First-principles data

Ti3Co3SiGe2 (P-6) was studied in MACE-MPA-0 (machine-learned potential), where its formation enthalpy equals -0.7 eV/atom. Neutral $\mathrm{V_{Ga}}$ in spinel cadmium gallium oxide (28-atom cell) was studied in r2SCAN, where its total magnetization of the cell equals 3 μ_B and its maximum atom-resolved spin moment equals 0.417 μ_B. Within r2SCAN+rVV10, Pt$_3$Se$_4$Te$_2$(010) surface (No. 12) (3.9 Å film) is found to have a vacuum work function of 5.4 eV. Within r2SCAN, the (010) surface of CrTiHfN3 (Imm2) (6.5 Å film) is found to have a vacuum work function of 2.9 eV. Within PET-OMAD-S+D3(BJ) (machine-learned potential), ordered W$_{0.5}$Mo$_{0.5}$O$_2$ (No. 8) is found to have a volume per atom of 11 A^3/atom. Within PET-OMAD-S (machine-learned potential), CrB-type scandium monosilicide (No. 63) is found to have a formation enthalpy of -0.9 eV/atom. Within r2SCAN, KVH$_3$ (No. 221) is found to have a lattice constant a of 3.885 Å. Within SevenNet-0 (machine-learned potential), NaLiTaNbO$_6$ (No. 146) is found to have a bulk modulus B of 69 GPa. Within rev-vdW-DF2, a freestanding sheet of ordered W$_{0.5}$Mo$_{0.5}$Te$_2$ (No. 51) (2 layers) is found to have a VBM depth below vacuum of 4.9 eV. Within PBEsol, PbSi$_2$Ge$_3$(010) surface (No. 44) (12.2 Å film) is found to have an average nearest-neighbour interatomic distance of 2.470 Å, a separation of the film's two opposite outermost atomic planes of 11.52 Å and a shortest interatomic distance of 2.391 Å. Within PBE+D3(BJ), neutral $\mathrm{Al_{Ga}}$ in CuAu-I Al$_{0.5}$Ga$_{0.5}$As (32-atom cell, from the pure elements) (remark: doubtful: it includes the strain energy of another functional's geometry) is found to have a formation energy E$_f$ of -0.2 eV. NaLi$_3$Nb$_4$O$_{12}$ (No. 146) was studied in PBE, where its volume per atom equals 12 A^3/atom. The (10-10) surface of wurtzite ZnO (P63mc) (8.5 Å film) was studied in PBEsol, where its electron affinity equals 4.5 eV. In the lab, it shows an electron affinity of 4.6 eV ((10-10) face). wurtzite zinc(II) selenide(10-10) surface (3.4 Å film) was studied in SevenNet-0 (machine-learned potential), where its surface energy γ equals 0.2 J m-2. In the lab, ZnSe (F-43m) shows a surface energy of 0.6 J/m² ((110) face, fracture energy, fracture experiments). The (110) surface of LaSb2 (Cmce) (9.0 Å film) was studied in PBEsol (remark: doubtful), where its vacuum work function equals 3.3 eV. Within PBEsol, the (110) surface of Heusler MnNi2Sn (Fm-3m) (8.4 Å film) is found to have a magnetic moment of 1.1 μB per atom.